Simulation summary

crystal, symmetry, case, method, remark, result, measured
Mg4VNbSc2Sb4, C222, -, PBEsol, -, electronic density of states near the Fermi level (within about 0.4 eV) 0.819 states/eV per atom; spin polarization near E_F -1.56 %; largest single-site spin moment (m_max) 2.193 μ_B, -
Ni2Co5SiGe3, P-6m2, -, WC, -, electronic density of states near the Fermi level (within about 0.4 eV) 0.866 states/eV per atom; spin polarization near E_F -26.69 %; largest single-site spin moment (m_max) 0.930 μ_B, -
layered hexagonal scandium(III) nitride, -, -, PBEsol, -, crystallographic density D_x 3.709 g/cc; average nearest-neighbor distance ⟨d_NN⟩ 2.134 Å; unit cell dimension a 3.697 Å; unit-cell edge length c 4.461 Å; mean Sc-site bond distance (CN = 4) 2.158 Å, "ScN (B1, Fm-3m): density = 4.21 g/cm³"
NiNaAsO4, R-3, -, PBE+U, -, E_form -1.76 eV/atom, -
ordered WS1.25Se0.75, P3m1, "(0001) biaxial strain, ε = -3%", PET-OMAD-S+D3(BJ) (machine-learned potential), -, average volume per atom 16.6 Å^3/atom, -
rock salt rubidium bromide, Fm-3m, -, PBEsol, -, mean high-frequency relative permittivity 2.586; orientationally averaged refractive index in the long-wavelength limit 1.608; Δn (n_e − n_o) 0.000, "electronic permittivity = 2.34 (square of refractive index), refractive index = 1.553 (powder, at 589 nm, grain immersion in white light)"
PbTiO3, P4mm, -, r2SCAN+SOC, -, average volume per atom 13.0 Å^3/atom, "volume = 12.66 Å³/atom (90 K, diffraction)"
ZrGe2SiO8, P3m1, -, PBEsol, -, crystallographic density D_x 2.458 g/cc; average nearest-neighbor distance ⟨d_NN⟩ 1.699 Å; unit cell dimension a 5.703 Å; unit-cell edge length c 9.417 Å; mean Zr-site bond distance (CN = 4) 1.931 Å, -
Zn6Se3TeS2, P2, -, Stillinger-Weber (force field), doubtful: it relaxed to a cell whose proportions differ from the given one's by over 8%, average volume per atom 21.4 Å^3/atom, -
calcite lutetium orthoborate, R-3c, -, PBE+D3(BJ), -, average volume per atom 11.4 Å^3/atom, volume = 11.31 Å³/atom (diffraction)
rhombohedral sodium metaniobate, R3c, -, PBEsol, -, mean high-frequency relative permittivity 5.418, -
ordered In0.6Ga0.4As, R3m, "ε_biax = +1.6% in the (11-20) plane, all other strains zero", PBEsol, -, E_strain 5.474 meV per atom; mean biaxial stress (tension positive) 2.113 GPa, -